CuHg₂BSe₂S₂ in No. 5, SL with (m, n) = (1, 1) by SOGGA11-X => median optical excitation energy 6.771 eV
NaCaCl₃ in No. 161 by DFT-HSE06 => atomic volume 26.8 Å³ per atom
Nd₂CdHg in No. 123, SL with (m, n) = (1, 1) by LDA+U (remark: doubtful: the run may have ended in a false, metastable or unconverged electronic or spin state) => atomic volume 28.3 Å³ per atom
MgPtAl in No. 194 by BEEF-vdW => DOS near EF (about ±0.4 eV) 0.311 states/eV per atom
TiNbMoRu₄Ag in No. 123, SL with (m, n) = (1, 1) by DFT-r2SCAN => mass density 10.26 g cm⁻³, mean nearest-neighbour (NN) spacing 2.678 Å, unit cell dimension a 4.394 Å, c lattice constant 6.274 Å, mean separation ⟨d⟩ between niobium and its 8 closest neighbors 2.655 Å, mean separation ⟨d⟩ between titanium and its 8 closest neighbors 2.745 Å
hcp Sn in No. 194 by DFT (LDA) => atomic volume 25.5 Å³ per atom [experimental value: Sn (I41/amd): volume = 27.05 Å³/atom (diffraction)]
TiIrRh in No. 13, SL with (m, n) = (2, 2) by DFT-r2SCAN => DOS near EF (about ±0.4 eV) 0.645 states/eV per atom
PtAg3 in Pm-3m by rSCAN => E_form -0.02 eV/atom
Ti₂ZnO in No. 63 by SG4 => DOS near EF (about ±0.4 eV) 0.695 states/eV per atom
Mn₂CoNiSi₂ in No. 26, SL with (m, n) = (1, 1) by DFT-HSE06 => net magnetic moment μ 1.23 Bohr magnetons per atom
LaAu₄Ag in No. 216 by DFT-r2SCAN => calculated energy band gap 0.00 eV
CaCu₂Sn₂ in No. 12 by optB88-vdW => calculated energy band gap 0.00 eV
MgCN₂ in No. 166 by DFT-PBEsol => harmonic mean of the directional hole effective masses 1.171 m_0
hcp Au in P63/mmc by EAM (force field) => elastic modulus C44 21.67 GPa, Poisson's ratio (Voigt–Reuss–Hill average) 0.419, polycrystalline longitudinal sound velocity 3.258 km s⁻¹, polycrystalline shear wave velocity 1.217 km s⁻¹, ΘD (elastic) 159.8 K [experimental value: Au (Fm-3m): Poisson's ratio = 0.44 (polycrystal, 295 K), longitudinal speed of sound = 3240 m/s (293 K, hard-drawn); Au (fcc, Fm-3m): Debye temperature = 165 K (0 K, calorimetric); Au (phase not stated): transverse speed of sound = 1200 m/s (from measured elastic properties)]
Hf2WAl2Ga in C2/m by DFT-r2SCAN => mean separation ⟨d⟩ between hafnium and its 16 closest neighbors 3.125 Å
Cu₃Ag₃Al₂ in No. 25, SL with (m, n) = (1, 1) by EAM (force field) => ΘD (elastic) 273.6 K
NiPdB in No. 125, SL with (m, n) = (2, 2) by DFT-HSE06 => calculated energy band gap 0.00 eV
YNiCuZn in No. 160 by DFT-r2SCAN => unit cell dimension a 4.160 Å, c lattice constant 13.52 Å, mass density 6.797 g cm⁻³, mean nearest-neighbour (NN) spacing 2.521 Å, mean separation ⟨d⟩ between zinc and its 6 closest neighbors 2.454 Å
HfV2MoN2 in Imm2 by DFT-r2SCAN => mass density 9.396 g cm⁻³, mean nearest-neighbour (NN) spacing 2.069 Å, unit cell dimension a 4.254 Å, lattice constant b 4.257 Å, c lattice constant 7.893 Å, mean separation ⟨d⟩ between hafnium and its 3 closest neighbors 2.128 Å
BaMgO4 in C2 by DFT-PBEsol (remark: doubtful) => harmonic mean of the directional hole effective masses 2.378 m_0
SnS₂ in No. 122 by DFT-r2SCAN => elastic modulus C44 16.92 GPa, Poisson's ratio (Voigt–Reuss–Hill average) 0.261, polycrystalline longitudinal sound velocity 2.701 km s⁻¹, polycrystalline shear wave velocity 1.537 km s⁻¹, ΘD (elastic) 166.0 K
Zn₂HfSnO₆ in No. 146, SL with (m, n) = (1, 1) by MS-B86bl (remark: doubtful: it includes the strain energy of another functional's geometry) => E_form -1.95 eV/atom
YSiGe in No. 191, SL with (m, n) = (3, 3) by r2SCAN+D3(BJ)+SOC (remark: doubtful) => DOS near EF (about ±0.4 eV) 0.505 states/eV per atom
HfPtCo₄ in No. 216 by DFT-PBEsol (remark: doubtful) => DOS near EF (about ±0.4 eV) 1.311 states/eV per atom